Crystal & Symmetry & System & measured & Method & Remark & Result \\
\hline
tetragonal CuZn & P4/nmm, No. 129 & - & CuZn (Pm-3m): volume = 12.77 Å³/atom (diffraction) & r2SCAN & - & mean atomic volume 12.5 A^3/atom \\
α-As$_{2}$Te$_{3}$ & C2/m, No. 12 & - & formation enthalpy = -38 kJ/mol & r2SCAN+rVV10 & - & formation energy from the elements -0.01 eV atom⁻¹ \\
orthorhombic SrNiGe & Pnma, No. 62 & - & - & r2SCAN & - & theoretical density 5.38 g/cm^3; energy above the convex hull of competing phases -33 meV atom⁻¹; crystal binding energy relative to isolated atoms 3.99 eV atom⁻¹; total DOS at the Fermi energy 0.54 per eV per atom \\
monoclinic NaTaTe$_{2}$ & P2$_{1}$/m, No. 11 & - & - & HSE06 & - & calculated electronic band gap 0.00 eV \\
rhombohedral LaOF & - & - & LaOF (CaF2 type, Fm-3m): density = 6 g/cm³ (X-ray density from lattice constants, X-ray diffraction) & r2SCAN & - & theoretical density 6.04 g/cm^3; energy above the convex hull of competing phases -58 meV atom⁻¹; crystal binding energy relative to isolated atoms 6.71 eV atom⁻¹ \\
triclinic Cu$_{6}$Ga$_{4}$S$_{9}$ & P1, No. 1 & element: Cu, temperature: 600, vacancies: 0 & - & PET-MAD corrected by r2SCAN, by classical dynamics & - & logarithm of the copper tracer diffusion coefficient D* (or its upper limit) in the pristine crystal at 600 K -5.79 log₁₀ of cm²/s; log₁₀ Cu-ion conductivity (or upper bound) of the defect-free crystal at 600 K from MD with a DFT-corrected potential -0.98 S/cm; Cu diffusion activation energy E$_{a}$ (pristine crystal, MD with a DFT-corrected MLIP) 0.22 eV \\
AlIn$_{3}$As$_{4}$ grown cation-first on Ga$_{4}$AsSb$_{3}$ that is strained by −0.5% & - & - & - & VASP (LAK) & positive if it keeps its carrier in the second material & valence-band lineup 0.749 eV; ΔE$_{c}$ 0.176 eV \\
HgF2 & Fm-3m & - & - & r2SCAN+rVV10 & - & net spin moment 0.00 Bohr magnetons per atom \\
triclinic NaBi$_{5}$Re$_{2}$O$_{16}$ & P$\bar{1}$, No. 2 & - & - & r2SCAN+rVV10 & - & theoretical density 7.92 g/cm^3; energy above the convex hull of competing phases 88 meV atom⁻¹; crystal binding energy relative to isolated atoms 4.63 eV atom⁻¹ \\
GaP–GaAs alloy (20% GaAs) doped with Be to 10^16.4 cm⁻³, grown at 725 °C, anion share 0 and a hydrogen partial pressure of 10^−1.5 bar, with a post-growth anneal at 375 °C & - & - & - & VASP (PBEsol with hybrid band edges) & an upper limit & compensating charge density (log10 of the value in cm⁻³) 12 \\
GaP (Cd knock-on, strain −1%) & - & - & - & PBEsol Born-Oppenheimer dynamics with relativistic knock-on kinematics & - & critical electron energy for knock-on displacement 283 keV \\
tetragonal Ga$_{2}$TeS$_{2}$ & I4$_{1}$md, No. 109 & - & - & HSE06+D3 & - & mean atomic volume 24.5 A^3/atom \\
Pb3Cu2Si2S8 & C2 & - & - & r2SCAN+rVV10, averaged at 300 K & - & average hole effective mass 2.08 m_0 \\
triclinic Tl$_{5}$TeI$_{3}$ & P1, No. 1 & - & - & r2SCAN+rVV10 & - & theoretical density 7.23 g/cm^3; energy above the convex hull of competing phases 79 meV atom⁻¹; crystal binding energy relative to isolated atoms 2.60 eV atom⁻¹ \\
trigonal ZrNiCu$_{2}$As$_{2}$ & P$\bar{3}$m1, No. 164 & - & - & r2SCAN & - & theoretical density 8.11 g/cm^3; crystal binding energy relative to isolated atoms 4.33 eV atom⁻¹; total DOS at the Fermi energy 0.20 per eV per atom \\
tetragonal ordered Ba$_{0.5}$Sr$_{0.5}$F$_{2}$ & P4/nmm, No. 129 & - & - & r2SCAN+rVV10 & - & net spin moment 0.00 Bohr magnetons per atom \\
WGe2 & I4/mmm & - & - & r2SCAN+rVV10 & - & net spin moment 0.00 Bohr magnetons per atom \\
HfO2: monoclinic HfO2 with 1 Al and 1 N added, and 1 Hf and 2 O removed, in charge state −2, structure 78f0c5 & - & - & - & r2SCAN & - & ΔE vs. initial structure -0.24 eV \\
trigonal RuVN & P3m1, No. 156 & - & - & r2SCAN+rVV10 & - & formation energy from the elements -0.82 eV atom⁻¹ \\
tetragonal SrAl$_{2}$Si$_{2}$ & I4/mmm, No. 139 & - & - & r2SCAN & - & mean atomic volume 21.3 A^3/atom \\
cubic LaRhSi & P2$_{1}$3, No. 198 & - & - & r2SCAN & - & net spin moment 0.00 Bohr magnetons per atom \\
Cs8Sb2O9 & C2/m & - & - & r2SCAN & - & formation energy from the elements -1.59 eV atom⁻¹ \\
tetragonal AlTaO$_{4}$ & I4$_{1}$md, No. 109 & - & - & r2SCAN & - & ε$_{elec}$ from r2SCAN 4.31 \\
cubic LiPt$_{2}$Al & Fm$\bar{3}$m, No. 225 & - & - & r2SCAN+rVV10 & - & net spin moment 0.00 Bohr magnetons per atom \\
trigonal Ni$_{2}$ZrTe$_{4}$ & P$\bar{3}$m1, No. 164 & - & - & r2SCAN+rVV10 & - & theoretical density 7.76 g/cm^3; crystal binding energy relative to isolated atoms 4.12 eV atom⁻¹; total DOS at the Fermi energy 0.54 per eV per atom \\
Mg5Pd4Pt2Hg & P4mm & (110) surface & - & r2SCAN & - & E$_{surf}$ 1.27 J/m2 \\
NaAgCrO5 & C2/c & - & - & r2SCAN+U & - & mean atomic volume 13.2 A^3/atom \\
hexagonal LaCuSn & P$\bar{6}$m2, No. 187 & - & - & r2SCAN & - & net spin moment 0.00 Bohr magnetons per atom \\
tetragonal RbLiO & P4/nmm, No. 129 & - & - & r2SCAN+rVV10 & - & formation energy from the elements -1.55 eV atom⁻¹ \\
tetragonal BaV$_{2}$As$_{2}$(001) surface & I4/mmm, No. 139 & different surface termination & - & r2SCAN & - & E$_{surf}$ 1.09 J/m2 \\
cubic Gd$_{2}$Ir$_{6}$B & Fm$\bar{3}$m, No. 225 & - & - & r2SCAN & the magnetic order is undecided & net spin moment 0.00 Bohr magnetons per atom \\
tetragonal Ni2SmSi2 & I4/mmm, #139 & H at an interstitial site & - & PBEsol & 4f moments left out & binding energy of a single interstitial H atom -0.06 eV; volume change on inserting one H atom 2.0 Å^3; change in total magnetic moment of the cell on adding one H atom 0.00 Bohr magnetons \\